Compound, Space group, Case, expt., Functional, Remark, Result
HfNbS4, P-3m1, +1.6% uniaxial strain along [1-100], -, DFT-LDA, -, average DOS within approximately ±0.4 eV of the Fermi level 0.375 states/eV per atom
Ta8Co, I4/mmm, -2% biaxial strain in the (001) plane, -, EAM (force field), -, ΔE vs. the undeformed cell 7.138 meV per atom; mean in-plane stress σ∥ (positive = tensile) -3.277 GPa
ordered Hg0.2Zn0.8S0.6Se0.4, Imm2, -, -, DFT (PBEsol), -, vt (polycrystal) 2.218 km/s; ΘD (elastic) 265.6 K
NiMnSb2O8, Cmmm, -, -, PET-OMat-S (machine-learned potential), -, atomic volume 11.1 Å³/atom
Ta3Sn, Pm-3n, -, volume = 18.36 Å³/atom (diffraction), DFT-LDA, -, atomic volume 17.9 Å³/atom
TaSn2S4Se2, C2/m, -, -, DFT-LDA, -, average DOS within approximately ±0.2 eV of the Fermi level 0.218 states/eV per atom
Sn2Pb11Si, R3m, -, -, DFT (r2SCAN), -, atomic volume 39.2 Å³/atom
Pt3Si, C2/m, "+1.5% biaxial strain in the (001) plane, other dimensions held", -, HSEsol, -, calculated VBM–CBM gap 0.00 eV
ordered Nb3Mo0.25W0.75, I4/mmm, +1% biaxial strain in the (001) plane, -, DFT (r2SCAN), -, atomic volume 17.5 Å³/atom
ordered MnSi0.5Ge0.5, P21, -, -, DFT (r2SCAN), doubtful, formation enthalpy -0.18 eV/atom
Sr2Cu3O5, Cmmm, -1.6% uniaxial strain along [100], -, PBEsol+DMFT, -, largest long-lived d-shell local moment in the paramagnetic state 0.323 Bohr magnetons; max. d-shell μ_inst 0.903 Bohr magnetons; quasi-particle mass in units of the bare band mass 2.950
C2H8MgN2O4Se2, P21/c, at 8 GPa, -, r2SCAN+rVV10, doubtful, hole effective mass (harmonic mean over directions) 6.482 m_e
Ga3NBi2, P4/mmm, -, -, PET-OMAD-S (machine-learned potential), -, formation enthalpy 0.48 eV/atom
HfTaNb2S8, C2/m, +1% biaxial strain in the (100) plane, -, DFT (r2SCAN), -, calculated VBM–CBM gap 0.00 eV
ordered ScNbFeSi0.5Ge1.5, Cm, +1.5% biaxial strain in the (100) plane, -, PET-MAD-S 1.6 (machine-learned potential), -, atomic volume 16.1 Å³/atom
Co2Pt2PdNi, P4mm, +1.5% biaxial strain in the (001) plane, -, MACE-MPA-0 (machine-learned potential), -, atomic volume 13.6 Å³/atom